Calculated properties

## monoclinic Au₂In₃ [C2/m]
DFT-PBEsol results
atomic volume: 22.9 Å³ per atom

## orthorhombic NiAg₇ [Cmmm]
DFT (LDA) results
atomic volume: 15.5 Å³ per atom

## cubic Ti₂MnSn [Fm3̄m]
PET-OMat-S (machine-learned potential) results
elastic stiffness constant C11: 87.37 GPa
elastic stiffness constant C12: 90.54 GPa
elastic stiffness constant C44: 30.78 GPa

## rhombohedral Ti₄HfCN₄ [R3m], +1% uniaxial strain along [11-20]
DFT-PBE results
density of states N(E) averaged over approximately EF ± 0.2 eV: 0.389 states/eV per atom
strain energy per atom: 1.292 meV per atom
uniaxial stress (tension positive): 4.175 GPa

## hexagonal Mg₃BiPAs₂ [P6̄m2]
MACE-MPA-0 (machine-learned potential) results
remark: without LO-TO splitting
highest Γ-point phonon frequency: 396 cm⁻¹

## monoclinic ZnGeN₂ [P2₁/c], +2% uniaxial strain along [100]
DFT-PBE results
theoretical Eg (direct): 1.448 eV
measured: unstrained ZnGeN2 (Pna21): band gap 3.2 eV (powder, diffuse reflectance at room temperature)

## trigonal Cs₂HfVBr₆ [P3̄m1]
DFT-PBEsol results
theoretical energy gap: 0.00 eV

## NiAgCu2 [P21/m], -2% biaxial strain in the (010) plane
PET-MAD-S 1.6 (machine-learned potential) results
atomic volume: 12.5 Å³ per atom